Task: estimate the PBE0 result for SnGeSi6 in Pmm2 (+4.5% shear strain between [010] and [001]).
Answer: computed band gap 1.33 eV

Task: estimate the HSE06 hybrid DFT result for Ta3TiW2C3 (tantalum titanium tungsten carbide) in P3m1.
Answer: density of states within about 0.2 eV of the Fermi level 0.354 states/eV per atom

Q: What does MACE-MPA-0 (machine-learned potential) give for Hf2ZrWN4 (hafnium zirconium tungsten nitride) in P3m1?
A: The bulk modulus is 247 GPa.

Q: What does PET-OMAD-S (machine-learned potential) give for BaSrMo2O8 in Pm (-1.6% biaxial strain in the (100) plane) (remark: without LO-TO splitting)?
A: The highest zone-center phonon frequency is 902 cm⁻¹.
Experiment gives unstrained BaSrMo2O8 (alloy, I41/a) a highest zone-centre phonon of 892 cm⁻¹ (FT-Raman).